First-principles data

Task: estimate the DFT-PBE result for CoGeW [P-62m] (spins ferromagnetic).
Answer: enthalpy of formation 0.06 eV atom⁻¹

Task: estimate the MACE-MPA-0 (machine-learned potential) result for O<sub>8</sub>ScTa<sub>2</sub>Y [P2] (-1.6% uniaxial strain along [010]).
Answer: V/N 12.5 Å^3/atom

Q: What does SCAN give for F<sub>4</sub>Sn [I4/mmm] (+1.6% biaxial strain in the (001) plane, other dimensions held)?
A: The computed minimum direct energy gap is 4.167 eV.

Task: estimate the PBEsol+U result for ErNb [P-6m2] (on the lattice of ErHf).
Answer: net magnetization 1.44 Bohr magnetons per atom

Task: estimate the DFT-PBEsol result for ordered CdS<sub>0.8</sub>Se<sub>0.2</sub> [Cm] (+2% biaxial strain in the (010) plane).
Answer: m<sub>h</sub>* (harmonic average over directions) 0.240 mₑ, E<sub>strain</sub> 5.105 meV/atom and average in-plane stress (tensile positive) 1.761 GPa

Task: estimate the DFT-PBEsol result for a 2D sheet of ordered W<sub>0.5</sub>Mo<sub>0.5</sub>Se<sub>2</sub> (remark: without LO-TO splitting).
Answer: highest phonon wavenumber at q = 0 (without LO–TO splitting) 343 1/cm

Q: What does MACE-MPA-0 (machine-learned potential) give for a 2D sheet of S<sub>2</sub>V (on the lattice of WS2)?
A: The lowest ω<sub>opt</sub>(Γ) (< 0 if imaginary) is 192.4 1/cm.

Task: estimate the DFT (LDA) result for GePb [P3m1].
Answer: DOS near E<sub>F</sub> (about ±0.2 eV) 0.376 states/eV per atom

Task: estimate the DFT-PBE result for ordered Cd<sub>0.5</sub>Zn<sub>0.5</sub>O [P3m1] (+1.2% biaxial strain in the (0001) plane).
Answer: lowest ω<sub>opt</sub>(Γ) (< 0 if imaginary) 68.79 1/cm

Task: estimate the SevenNet-0 (machine-learned potential) result for ordered AgCl<sub>0.5</sub>Br<sub>0.5</sub> [R-3m].
Answer: VRH shear modulus G 4.59 GPa, Hill Young's modulus E<sub>H</sub> 13.28 GPa, elastic modulus C<sub>11</sub> 49.44 GPa, elastic modulus C<sub>12</sub> 39.52 GPa, elastic modulus C<sub>13</sub> 37.60 GPa and elastic modulus C<sub>33</sub> 47.63 GPa

Q: What does GW (G₀W₀@LDA) give for ordered In<sub>0.5</sub>Ga<sub>0.5</sub>P [P3m1] (-1.6% biaxial strain in the (0001) plane)?
A: The computed minimum direct energy gap is 1.176 eV.
Experimentally, unstrained In0.5Ga0.5P (alloy, F-43m) has a band gap of 1.9 eV (295 K).

Task: estimate the DFT-PBEsol result for ordered Ca<sub>0.5</sub>Sr<sub>0.5</sub>ZrO<sub>3</sub> [P4/mmm].
Answer: conduction-band effective mass 0.49 mₑ